Simulation summary

Compound	Space group	Method	Calculated band gap Eg [eV]	lab value
Ni₁₆ScTi₇O₃₂	P4̄3m	hybrid DFT (HSE06)	0.0	-
TlVO3	Pbcm	hybrid DFT (HSE06)	4.0	-
ordered Hf₀.₅Zr₀.₅O₂	P2₁/c	DD-r²SCANH with spin-orbit coupling	6.2	-
Zn₂SnO₄	P4₁22	hybrid DFT (HSE06)	3.3	-
pyrochlore Gd₂Hf₂O₇	-	hybrid DFT (HSE06)	5.0	-
ilmenite-type MgMnO₃	-	hybrid DFT (HSE06)	4.3	-
ordered Sr₀.₇₅Ca₀.₂₅O	Pm3̄m	hybrid DFT (HSE06)	4.9	-
CaWO₄	P2/c	DD-r²SCANH with spin-orbit coupling	6.0	-
CsBiO₂	C2/c	an optimally tuned hybrid with spin-orbit coupling	4.0	-
TaSe5	Cmcm	r²SCAN+rVV10	0.0	-
YCuTe₂	I4̄2d	hybrid DFT (HSE06)	1.9	YCuTe2 (low-temperature trigonal, P-3m1): band gap 0.6 eV (ceramic)
BiIn(BO₃)₂	C2	hybrid DFT (HSE06)	4.8	-